{"compound": "Heusler Ni2HfAl", "method": "GGA-PBE", "unit cell dimension a [angstrom]": 6.097, "experiment": "a = 6.081 Å (Cu2MnAl type)"}
{"compound": "La3CuGeSe7", "space_group": "P63", "method": "LAK", "unit cell dimension a [angstrom]": 10.911, "unit-cell edge length c [angstrom]": 6.330, "experiment": "a = 10.62 Å (hexagonal)"}
{"compound": "CsLu7S11", "space_group": "Cmce", "method": "RPBE", "unit cell dimension a [angstrom]": 15.632, "unit cell dimension b [angstrom]": 13.580, "unit-cell edge length c [angstrom]": 19.122, "experiment": "a = 15.228, b = 13.357, c = 18.777 Å (293 K, diffraction, on the paper's own axes)"}
{"compound": "SrO2", "space_group": "I4/mmm", "method": "r2SCAN meta-GGA", "unit cell dimension a [angstrom]": 3.538, "unit-cell edge length c [angstrom]": 6.675, "experiment": "a = 5.03 Å (CaC2 type, larger face-centred tetragonal cell)"}
{"compound": "IrGe", "space_group": "Pnma", "method": "vdW-DF3-opt2", "unit cell dimension a [angstrom]": 5.577, "unit cell dimension b [angstrom]": 3.605, "unit-cell edge length c [angstrom]": 6.279, "experiment": "a = 5.6, b = 3.494, c = 6.287 Å (295 K, powder X-ray diffraction, on the paper's own axes)"}
{"compound": "monoclinic WO3", "space_group": "P21/c", "method": "r2SCAN meta-GGA", "unit cell dimension a [angstrom]": 7.341, "unit cell dimension b [angstrom]": 7.554, "unit-cell edge length c [angstrom]": 10.603, "crystallographic angle β [deg]": 133.12, "experiment": "a = 7.297, b = 7.528, c = 7.68 Å (monoclinic, powder, P21/n setting, XRD Rietveld refinement, on the paper's own axes)"}
{"compound": "A15 V3Si", "space_group": "Pm-3n", "method": "SCAN", "unit cell dimension a [angstrom]": 4.671, "experiment": "a = 4.71 Å (A15, Cr3Si type)"}
{"compound": "TbN", "space_group": "Fm-3m", "method": "revTPSS", "unit cell dimension a [angstrom]": 4.920, "experiment": "a = 4.92 Å"}
{"compound": "FeI2", "space_group": "P-3m1", "method": "BLYP", "remark": "it relaxed far from the starting structure", "unit cell dimension a [angstrom]": 4.165, "unit-cell edge length c [angstrom]": 11.446, "experiment": "a = 4.03, c = 6.75 Å (CdI2 type, 298 K)"}
{"compound": "B1 DyAs", "method": "GGA-PBE", "unit cell dimension a [angstrom]": 5.816, "experiment": "a = 5.78 Å (NaCl type)"}
{"compound": "MnB4", "space_group": "P21/c", "method": "rVV10", "unit cell dimension a [angstrom]": 5.463, "unit cell dimension b [angstrom]": 5.360, "unit-cell edge length c [angstrom]": 5.494, "crystallographic angle β [deg]": 114.99, "experiment": "a = 5.476, b = 5.367, c = 5.502 Å (monoclinic, Peierls-distorted, single crystal, 300 K, P21/c setting, single-crystal X-ray diffraction, on the paper's own axes)"}
{"compound": "perovskite EuTiO3", "space_group": "Pm-3m", "method": "r²SCAN+D4", "unit cell dimension a [angstrom]": 3.891, "experiment": "a = 3.905 Å (cubic perovskite)"}
{"compound": "C15 ZrMo2", "method": "optB86b-vdW", "unit cell dimension a [angstrom]": 7.565, "experiment": "a = 7.588 Å (diffraction)"}
{"compound": "B2 ScPt", "method": "GGA-PBEsol", "unit cell dimension a [angstrom]": 3.259, "experiment": "a = 3.268 Å"}
{"compound": "TaPt3", "space_group": "P21/m", "method": "r²SCAN+rVV10", "unit cell dimension a [angstrom]": 4.876, "unit cell dimension b [angstrom]": 5.546, "unit-cell edge length c [angstrom]": 9.293, "crystallographic angle β [deg]": 100.60}
{"compound": "B1 CrN", "method": "r²SCAN+rVV10", "unit cell dimension a [angstrom]": 4.132, "experiment": "a = 4.14 Å (cubic B1 rocksalt, paramagnetic, 300 K)"}
{"compound": "D023 ZrAl3", "space_group": "I4/mmm", "method": "OFR2", "unit cell dimension a [angstrom]": 3.991, "unit-cell edge length c [angstrom]": 17.195, "experiment": "a = 3.999, c = 17.283 Å (diffraction)"}
{"compound": "NdTe2", "space_group": "P4/nmm", "method": "vdW-DF-cx", "unit cell dimension a [angstrom]": 4.449, "unit-cell edge length c [angstrom]": 9.073, "experiment": "a = 4.413, c = 9.026 Å (diffraction)"}
{"compound": "RbCoF3", "space_group": "Pm-3m", "method": "PBE0", "unit cell dimension a [angstrom]": 4.142, "experiment": "a = 4.127 Å"}
{"compound": "CrCl2", "space_group": "Pnnm", "method": "optB86b-vdW", "unit cell dimension a [angstrom]": 5.864, "unit cell dimension b [angstrom]": 6.563, "unit-cell edge length c [angstrom]": 3.407, "experiment": "a = 5.957, b = 6.621, c = 3.48 Å (diffraction, on the paper's own axes)"}
{"compound": "NaCl-type CaTe", "method": "rVV10", "unit cell dimension a [angstrom]": 6.403, "experiment": "a = 6.34 Å (rock-salt, 298 K)"}
{"compound": "KB6", "space_group": "Pm-3m", "method": "revPBE", "unit cell dimension a [angstrom]": 4.250, "experiment": "a = 4.232 Å (CaB6 type, 300 K, X-ray diffraction)"}
{"compound": "RhGa3", "space_group": "P42/mnm", "method": "r2SCAN meta-GGA", "unit cell dimension a [angstrom]": 6.482, "unit-cell edge length c [angstrom]": 6.580, "experiment": "a = 6.481, c = 6.527 Å (powder XRD)"}
{"compound": "RhSi", "space_group": "P21/c", "method": "RPBE", "unit cell dimension a [angstrom]": 4.631, "unit cell dimension b [angstrom]": 4.616, "unit-cell edge length c [angstrom]": 5.645, "crystallographic angle β [deg]": 115.14, "experiment": "a = 4.588, b = 4.568, c = 5.535 Å (on the paper's own axes)"}
{"compound": "Lu5In3", "space_group": "P63/mcm", "method": "BLYP", "unit cell dimension a [angstrom]": 8.951, "unit-cell edge length c [angstrom]": 6.520}
{"compound": "GdPdBi", "space_group": "F-43m", "method": "PBE0", "unit cell dimension a [angstrom]": 6.722, "experiment": "a = 6.68 Å (single crystal, XRD on crystal facets)"}
{"compound": "Li2GeO3", "space_group": "Cmc21", "method": "vdW-DF2", "unit cell dimension a [angstrom]": 9.718, "unit cell dimension b [angstrom]": 5.550, "unit-cell edge length c [angstrom]": 5.017, "experiment": "a = 9.634, b = 5.481, c = 4.843 Å (diffraction, on the paper's own axes)"}
{"compound": "LaCuOS", "space_group": "P4/nmm", "method": "HSEsol", "unit cell dimension a [angstrom]": 3.945, "unit-cell edge length c [angstrom]": 8.432, "experiment": "a = 3.993, c = 8.553 Å (ZrCuSiAs type)"}
{"compound": "anti-ReO3 Cu3N", "method": "r²SCAN+rVV10", "unit cell dimension a [angstrom]": 3.775, "experiment": "a = 3.81 Å (D0_9)"}
{"compound": "Al2SiO4(OH)2", "space_group": "Pnma", "method": "vdW-DF2", "unit cell dimension a [angstrom]": 9.134, "unit cell dimension b [angstrom]": 8.729, "unit-cell edge length c [angstrom]": 4.761}
{"compound": "Li3N", "space_group": "P6/mmm", "method": "AM05", "unit cell dimension a [angstrom]": 3.621, "unit-cell edge length c [angstrom]": 3.858, "experiment": "a = 3.658, c = 3.882 Å (hexagonal)"}
{"compound": "thenardite (Na2SO4)", "space_group": "Fddd", "method": "HSEsol", "unit cell dimension a [angstrom]": 5.835, "unit cell dimension b [angstrom]": 9.733, "unit-cell edge length c [angstrom]": 12.211, "experiment": "a = 5.868, b = 9.829, c = 12.302 Å (diffraction, on the paper's own axes)"}